{"compound": "ScAgIn intermetallic", "space_group": "#6", "method": "r2SCAN+SOC", "volume per atom [Å³ per atom]": 20.9}
{"compound": "indium aluminum antimonide InAl4Sb5", "space_group": "#44", "method": "PET-OMAD-S (machine-learned potential)", "volume per atom [Å³ per atom]": 30.1}
{"compound": "NaTaAs2", "space_group": "I-42d", "method": "DFT-HSE06", "volume per atom [Å³ per atom]": 29.5}
{"compound": "Pd2Zn3 intermetallic", "space_group": "#164", "method": "HSE03", "volume per atom [Å³ per atom]": 16.3}
{"compound": "HfPdAgZn intermetallic", "space_group": "#216", "method": "r2SCAN+rVV10", "volume per atom [Å³ per atom]": 16.4}
{"compound": "dolomite-type SrMgC2O6", "method": "DFT (LDA)", "volume per atom [Å³ per atom]": 11.0}
{"compound": "BaAgSn intermetallic", "space_group": "#5", "method": "DFT-r2SCAN", "volume per atom [Å³ per atom]": 30.2}
{"compound": "Hg3BiClI2", "space_group": "Pm", "method": "DFT-HSE06", "volume per atom [Å³ per atom]": 39.2}
{"compound": "AsPO2F6", "space_group": "#2", "method": "SevenNet-l3i5+D3(BJ) (machine-learned potential)", "volume per atom [Å³ per atom]": 13.5}
{"compound": "Nb2Os", "space_group": "P-3m1", "method": "DFT-PBEsol", "volume per atom [Å³ per atom]": 16.1}
{"compound": "In4P2AsSb", "space_group": "#156", "method": "DFT-r2SCAN", "volume per atom [Å³ per atom]": 28.7}
{"compound": "copper(I) tetracyanoborate", "space_group": "#215", "method": "r2SCAN+D3(BJ)", "volume per atom [Å³ per atom]": 15.5}
{"compound": "NiCuIn4 intermetallic", "space_group": "#123", "method": "r2SCAN+rVV10", "volume per atom [Å³ per atom]": 19.8}
{"compound": "InTaO4", "space_group": "Cmmm", "method": "revTPSS", "volume per atom [Å³ per atom]": 12.6, "experiment": "InTaO4 (P2/c): volume = 11.98 Å³/atom (diffraction)"}
{"compound": "pentacopper silicide", "space_group": "#189", "system": "uniaxially strained by -3% along [11-20]", "method": "HISS", "volume per atom [Å³ per atom]": 11.8}
{"compound": "HfZrSe3Te", "space_group": "#156", "system": "(0001) biaxial strain, ε = +2%", "method": "rVV10", "volume per atom [Å³ per atom]": 28.0}